First-principles data

MACE-MPA-0 (machine-learned potential) predicts that inverse perovskite Ti3InC has a lowest zone-center optical phonon frequency (negative if imaginary) of 104.6 cm-1.
SevenNet-l3i5 (machine-learned potential) predicts that AuCu9Ga2 in P3m1 has a mean atomic volume of 13.2 Å3/atom.
DFT (r2SCAN) predicts that Sn4As3 in #166 has a computed electronic band gap of 0.00 eV. As measured, it has a band gap of 0 eV (laitakarite type, a metal, no gap).
GFN1-xTB (tight binding) predicts that SnSi5C6 in #156 (-3% uniaxial deformation along [1-100]) has an electron effective mass m* of 0.70 m₀.
AM05 gives rock-salt NaI (remark: without LO-TO splitting) a highest Γ-point phonon frequency of 103 cm-1. As measured, NaI (Fm-3m) has a highest zone-centre phonon of 115 cm⁻¹ (film, far-infrared transmission).
PET-OMat-S (machine-learned potential) predicts that NbCoAl2 in I-4m2 has a lowest zone-center optical phonon frequency (negative if imaginary) of 134.3 cm-1.
HSE06@PBE gives ordered ZnS0.5Se0.5 in #115 ((001) in-plane biaxial strain of +2%, no out-of-plane cell relaxation) a computed minimum direct energy gap of 2.347 eV.
DFT (r2SCAN) gives high tridymite (SiO2) ((10-10) biaxial strain, ε = -1.6%) a mean in-plane stress (negative in compression) of -3.926 GPa.
PET-OMAD-S (machine-learned potential) predicts that Ca2TaSnO6 in P4/mmm has a mean atomic volume of 12.9 Å3/atom.
HSE03 gives GeBi2Te4 in #160 (remark: doubtful: the step to a band edge, which was taken from another method's bands, may not hold here) a computed electronic band gap of 0.36 eV. Experiment gives GeBi2Te4 (R-3m) a band gap of 0.2 eV (0 K).
PET-OMat-S (machine-learned potential) predicts that YAlAs2 in #123 (with the lattice vectors of ScAlAs2) has a GH of 42.54 GPa, a Young's modulus (Voigt–Reuss–Hill average) of 113.4 GPa, an elastic stiffness c11 of 191.4 GPa, an elastic stiffness c12 of 109.9 GPa, an elastic stiffness c13 of 49.07 GPa and an elastic stiffness c33 of 222.9 GPa.
GFN1-xTB (tight binding) predicts that CuAu-ordered In0.5Ga0.5P in #115 ((001) in-plane biaxial strain of +3%, no out-of-plane cell relaxation) has an E_strain of 19.80 meV/atom and a mean in-plane stress (negative in compression) of 4.102 GPa.
PET-OMAD-S+D3(BJ) (machine-learned potential) predicts that ordered KSnAs0.5Sb0.5 in #156 (-1% uniaxial deformation along [1-100]) has an E_strain of 0.362 meV/atom and a uniaxial normal stress (compression negative) of -0.372 GPa.
HSE06@PBE predicts that PbSbAsO6 in #149 ((0001) biaxial strain, ε = +2%) has a computed electronic band gap of 2.79 eV.
DFT (r2SCAN) gives IrRh in #123 a lowest zone-center optical phonon frequency (negative if imaginary) of 167.9 cm-1.
hybrid DFT (HSE06) gives ScAl3O6 in #8 a computed minimum direct energy gap of 6.241 eV.